Calculations on Ta$_2$NbCN$_2$ (space group Ama2) with HISS+SOC yield a cell volume per atom of 11 Å³ per atom. With DFT (r2SCAN), we obtain for Ag2AuCu5 (space group Cmmm) a cell volume per atom of 14 Å³ per atom. Experimentally, unstrained CrPt3 (Pm-3m) has a volume of 14.52 Å³/atom (diffraction). With DFT (r2SCAN), we obtain for L12 CrPt$_3$ (+0.75% biaxial strain in the (110) plane) a cell volume per atom of 15 Å³ per atom. With DFT (PBEsol), we obtain for Cd$_6$Se$_3$STe$_2$ (space group C2) a cell volume per atom of 29 Å³ per atom. Calculations on V2MoCr (space group Fm-3m) (+1.5% uniaxial strain along [110]) with DFT (LDA) yield a cell volume per atom of 13 Å³ per atom. Calculations on WAu (space group Cmme) with DFT (LDA) yield a cell volume per atom of 16 Å³ per atom. With BLYP, we obtain for Mg$_6$AuZn (space group I4/mmm) a cell volume per atom of 21 Å³ per atom. Calculations on AuCuGa2Se4 (space group I-4) with DFT (PBEsol) yield a cell volume per atom of 23 Å³ per atom. Calculations on PdNiAuIn (space group Pmmm) (-2% biaxial strain in the (001) plane) with DFT (PBEsol) yield a cell volume per atom of 15 Å³ per atom. With PET-OMAD-S (machine-learned potential), we obtain for Hf$_2$ZrC$_2$N (space group I4mm) a cell volume per atom of 12 Å³ per atom. As measured, AlN (P63mc) has a volume of 10.43 Å³/atom (diffraction). With PET-OMAD-S+D3(BJ) (machine-learned potential), we obtain for AlN (space group Fm-3m) a cell volume per atom of 8 Å³ per atom. Calculations on YNb3Al8 (space group R3m) with DFT (PBEsol) yield a cell volume per atom of 17 Å³ per atom.